Simulation summary

Formula  Symmetry  Case  Method  Theoretical energy gap [eV]  expt.
PtRb2C6N6  P-31m  -  GW (G0W0 from HSE06)  9.77  -
Bi2CuInO2S2  P-4m2  -  SG4  0.00  -
CdZnSSe  Pmm2  -  DFT (LDA)  0.73  Cd0.5Zn0.5S0.5Se0.5 (wurtzite, P63mc): band gap 2.45 eV (film, 300 K, optical transmission)
TaNi4  R-3m  -  r2SCAN+rVV10  0.00  -
Mn4WTi  F-43m  -  WC  0.00  -
Bi2Ga2Te5  P-3m1  -  r2SCAN+rVV10  0.00  -
Fe2Co5Ni5  C2/m  -0.5% biaxial strain in the (010) plane  hybrid DFT (HSE06)  0.00  -
Ti4IrRh3As4  P-43m  -  r2SCANh  1.72  -
Ga2TlAg3Se6  I-4  -  hybrid DFT (HSE06)  0.86  -
SnCuNiPd  Pmmm  shear strain of +1.2% between the [001] and [010] directions  optB86b-vdW  0.00  -
C14 TiCr2  P63/mmc  at 6 GPa  hybrid DFT (HSE06)  0.00  -
Ni4ZrHfSi4  Cmmm  -  DFT (PBEsol)  0.00  -